DFT results

BaCs2S4Zn2 (C2/m, No. 12) was studied in PBEsol, where its isotropic shear modulus μ (Hill approximation) equals 14.28 GPa, its E_VRH equals 35.04 GPa, its ν_VRH equals 0.227, its longitudinal wave speed cL in a polycrystal equals 3.097 km s⁻¹ and its transverse sound velocity vt of the polycrystalline aggregate equals 1.840 km s⁻¹.
AuScTe2 (I-42d, No. 122) (on the lattice of AgScTe2) was studied in HSE06, where its nearest-neighbor distance averaged over all atoms equals 2.807 angstrom and its average Au-site bond length (4 nearest neighbors) equals 2.800 angstrom.
HfSe3 (Cmcm) was studied in rev-vdW-DF2, where its density of electronic states g(E) within roughly 0.2 eV on either side of the Fermi level equals 0.137 states/eV per atom.
Within LAK, AlMgPt2 (P4/mmm, No. 123) (-0.5% uniaxial strain along [001]) is found to have a density of electronic states g(E) within roughly 0.2 eV on either side of the Fermi level of 0.270 states/eV per atom and a mean magnitude of the group velocity on the Fermi surface of 7.628 10⁵ m/s.
Within SevenNet-0 (machine-learned potential), MgRh2Ta (P4/mmm, No. 123) (remark: doubtful: it relaxed to a cell whose proportions differ from the given one's by over 8%) is found to have a lowest Γ-point phonon frequency excluding acoustic modes (imaginary reported as negative) of 63.50 1/cm.
Li3O4Rh (I4/mmm, No. 139) was studied in vdW-DF2, where its theoretical band gap equals 0.0 eV.
KLaSeTe (R3m, No. 160) was studied in HSE06, where its theoretical minimum direct band gap equals 2.969 eV, its isotropic shear modulus μ (Hill approximation) equals 17.86 GPa, its E_VRH equals 44.57 GPa, its elastic stiffness coefficient c11 equals 60.79 GPa, its elastic stiffness coefficient c12 equals 17.96 GPa and its elastic stiffness coefficient c13 equals 17.08 GPa.
AsLaPd6 (P4/mmm, No. 123) was studied in OFR2, where its density of electronic states g(E) within roughly 0.2 eV on either side of the Fermi level equals 0.445 states/eV per atom.
AlGa2N4Sc (Pm, No. 6) was studied in r2SCAN, where its theoretical minimum direct band gap equals 3.208 eV.
Within PBEsol, Co5Mn2Pt (P4mm, No. 99) (+3% biaxial strain in the (110) plane, other dimensions held) is found to have a theoretical band gap of 0.0 eV.
Within r2SCAN+rVV10, AlO6Sn2Ta (R-3, No. 148) is found to have a cell volume per atom of 15 A^3/atom.
TiZr8 (P6/mmm) was studied in r2SCAN, where its crystal density equals 6.415 g/cm³, its nearest-neighbor distance averaged over all atoms equals 2.927 angstrom, its cell parameter a equals 8.645 angstrom, its length of lattice vector c equals 3.110 angstrom and its average Ti-site bond length (14 nearest neighbors) equals 3.216 angstrom.
rock-salt LaS (Fm-3m, No. 225) (on the lattice of ThS) was studied in PBEsol, where its ν_VRH equals 0.330, its longitudinal wave speed cL in a polycrystal equals 5.518 km s⁻¹, its transverse sound velocity vt of the polycrystalline aggregate equals 2.781 km s⁻¹ and its elastic-constant Debye temperature TD equals 328.4 K. As measured, unstrained LaS (Fm-3m) has a Debye temperature of 276 K (calorimetric, low-temperature specific heat).
CsSrCaO6Br (R3) was studied in r2SCAN-L, where its theoretical band gap equals 1.8 eV.
BiFe5Se4 (Immm, No. 71) was studied in PBEsol (remark: not the ground state; doubtful: it relaxed to a cell whose proportions differ from the given one's by over 8%; without LO-TO splitting), where its highest optical phonon frequency at Γ equals 304 1/cm.
Within PBEsol, Au3Cu2 (R-3m) is found to have an elastic stiffness coefficient c33 of 214.0 GPa, an elastic stiffness coefficient c44 of 24.10 GPa, a ν_VRH of 0.415, a longitudinal wave speed cL in a polycrystal of 3.624 km s⁻¹, a transverse sound velocity vt of the polycrystalline aggregate of 1.379 km s⁻¹ and an elastic-constant Debye temperature TD of 188.6 K.